Simulation summary

Task: estimate the r2SCAN result for Li18Pb5Si3 (space group P3m1).
Answer: calculated band-gap energy 0.0 eV

Task: estimate the PET-OMAD-S (machine-learned potential) result for TaNbWC3 (space group P3m1) (ε_[0001] = -0.75%, uniaxial).
Answer: atomic volume 11 Å^3/atom

Q: What does PBEsol give for ordered InAs0.25Sb0.75 (space group Cm)?
A: The atomic volume is 33 Å^3/atom.

Task: estimate the r²SCANh result for Ba2BiTaO6 (space group Pmm2) (with the lattice vectors of Pb2BiTaO6).
Answer: calculated direct band gap 3.162 eV
When Ba2BiTaO6 (R-3) is measured, the band gap is 3.2 eV (film, 40 nm, optical absorption).

Q: What does LAK give for ordered Hf0.5Ti0.5N (space group P4/mmm)?
A: The DOS near E_F (about ±0.2 eV) is 0.409 states/eV per atom and the average Fermi velocity is 7.412 10⁵ m/s.

Task: estimate the LDA result for cubic GeTe (space group Fm-3m) (remark: doubtful: the gap is so narrow that the bands may be crossed or inverted).
Answer: calculated direct band gap 0.133 eV

Task: estimate the CHGNet 0.3.0 (machine-learned potential) result for PbFe2TiO6 (space group R3).
Answer: elastic constant C44 28.72 GPa, Voigt-Reuss-Hill Poisson ratio ν_VRH 0.370, longitudinal sound speed in the polycrystalline material 5.384 km s⁻¹, S-wave velocity of the polycrystalline material 2.444 km s⁻¹ and Debye temperature from elastic constants 358.5 K

Task: estimate the GW (G₀W₀@PBE) result for SiGe (space group P-6m2).
Answer: calculated band-gap energy 0.8 eV
When Si0.5Ge0.5 (alloy, amorphous) is measured, the optical gap is 1.43 eV (film, hydrogenated a-Si,Ge:H, about 50 at.% Ge, magnetron sputtered, Tauc plot).

Q: What does rev-vdW-DF2 give for ZnSnO3 (space group R3m) (+1.2% biaxial strain in the (0001) plane)?
A: The lattice constant a is 3.456 angstrom, the unit-cell edge length c is 17.67 angstrom, the density is 6.324 g/cm^3, the nearest-neighbor distance averaged over all atoms is 2.058 angstrom, the min. O–1NN distance is 2.045 angstrom and the distance from oxygen to the furthest atom in its first coordination sphere is 2.276 angstrom.

Task: estimate the r2SCAN result for TlSbO3 (space group R-3).
Answer: directionally averaged hole effective mass (harmonic mean) 2.495 m_0

Q: What does HSE06@PBE give for SnSi3 (space group P-4m2)?
A: The calculated direct band gap is 1.006 eV.

Task: estimate the PBE result for MgLa2TiO6 (space group P21/c).
Answer: calculated band-gap energy 3.2 eV